Computed values

Formula, Space group, System, Theory, Result, lab value
TiNb₂Mo₃, Amm2, -, DFT (r2SCAN), length of lattice vector a 3.182 Å; unit cell dimension b 4.603 Å; unit-cell edge length c 13.48 Å; ρ_calc 8.774 g/cc; mean NN distance 2.711 Å, -
CdHg₅S₂Se₄, P1, -, DFT (r2SCAN), length of lattice vector a 7.450 Å; unit cell dimension b 7.454 Å; unit-cell edge length c 7.461 Å; ρ_calc 7.335 g/cc; mean NN distance 2.599 Å, -
NaCrTiS₄, Cm, at 10 GPa, hybrid DFT (HSE06), length of lattice vector a 12.28 Å; unit cell dimension b 3.387 Å; unit-cell edge length c 5.742 Å; ρ_calc 3.512 g/cc; mean NN distance 2.370 Å; shortest center-to-vertex distance in the Cr coordination polyhedron 2.336 Å, -
BaZnAl₃, I4mm, -, DFT (r2SCAN), length of lattice vector a 4.434 Å; unit-cell edge length c 11.55 Å; ρ_calc 4.149 g/cc; mean NN distance 2.823 Å, -
Pt4GeSi, P4/mmm, -, DFT (PBEsol), length of lattice vector a 3.934 Å; unit-cell edge length c 6.159 Å; ρ_calc 15.35 g/cc; mean NN distance 2.471 Å, -
HgGaAlS₃Se, P1, -, DFT (r2SCAN), length of lattice vector a 5.621 Å; unit cell dimension b 5.681 Å; unit-cell edge length c 6.478 Å; ρ_calc 4.744 g/cc; mean NN distance 2.329 Å; shortest center-to-vertex distance in the Hg coordination polyhedron 2.566 Å, -
TiAl3-type VPt₃, -, -0.75% uniaxial strain along [110], DFT (r2SCAN), length of lattice vector a 3.847 Å; unit-cell edge length c 7.933 Å; ρ_calc 18.00 g/cc; mean NN distance 2.710 Å; shortest center-to-vertex distance in the V coordination polyhedron 2.710 Å; maximum distance from V to its first-shell neighbors 2.763 Å, "unstrained VPt3 (TiAl3 type (DO22), I4/mmm): a = 3.86 Å"
KAgO2, C2/c, +1% biaxial strain in the (001) plane, DFT (r2SCAN), length of lattice vector a 6.820 Å; unit cell dimension b 8.598 Å; unit-cell edge length c 5.792 Å; ρ_calc 3.717 g/cc; mean NN distance 2.174 Å; shortest center-to-vertex distance in the K coordination polyhedron 2.691 Å, -
Si₄C₃Ge, I-42m, -, hybrid DFT (HSE06), length of lattice vector a 4.657 Å; unit-cell edge length c 9.197 Å; ρ_calc 3.680 g/cc; mean NN distance 1.963 Å; shortest center-to-vertex distance in the Ge coordination polyhedron 2.238 Å; maximum distance from Ge to its first-shell neighbors 2.238 Å, -
K2LiGaF6, Fm-3m, -, DFT (r2SCAN), length of lattice vector a 7.925 Å; ρ_calc 3.588 g/cc; mean NN distance 2.097 Å, a = 7.97 Å (powder X-ray diffraction)
Be₂Cd₃STe₄, Imm2, at 4 GPa, DFT (r2SCAN), length of lattice vector a 4.126 Å; unit cell dimension b 20.76 Å; unit-cell edge length c 5.979 Å; ρ_calc 5.821 g/cc; mean NN distance 2.396 Å; shortest center-to-vertex distance in the Cd coordination polyhedron 2.552 Å, -
Y2S3, P-3m1, -, DFT (r2SCAN), length of lattice vector a 4.335 Å; unit-cell edge length c 7.223 Å; ρ_calc 3.871 g/cc; mean NN distance 2.725 Å, "Y2S3 (δ, P21/m): density 3.87 g/cm³"
Mg₄Bi₂AsPO₁₂, Amm2, at 6 GPa, DFT (r2SCAN), length of lattice vector a 5.279 Å; unit cell dimension b 7.725 Å; unit-cell edge length c 11.73 Å; ρ_calc 5.643 g/cc; mean NN distance 1.804 Å; maximum distance from As to its first-shell neighbors 1.678 Å, -
CaBi₂SnO₆, R3, at 6 GPa, DFT (r2SCAN), length of lattice vector a 5.822 Å; unit-cell edge length c 14.23 Å; ρ_calc 8.021 g/cc; mean NN distance 2.128 Å; average nearest-neighbor distance at the 6-coordinate Sn site 2.065 Å, -
Co2PtNiAlSi, I212121, -1% biaxial strain in the (100) plane, DFT (r2SCAN), length of lattice vector a 5.463 Å; unit cell dimension b 5.421 Å; unit-cell edge length c 10.70 Å; ρ_calc 8.941 g/cc; mean NN distance 2.306 Å; shortest center-to-vertex distance in the Al coordination polyhedron 2.333 Å, -
Ta6NiPt3, Amm2, -0.75% biaxial strain in the (100) plane, DFT (PBEsol), length of lattice vector a 4.680 Å; unit cell dimension b 4.616 Å; unit-cell edge length c 14.90 Å; ρ_calc 17.84 g/cc; mean NN distance 2.691 Å; shortest center-to-vertex distance in the Pt coordination polyhedron 2.645 Å, -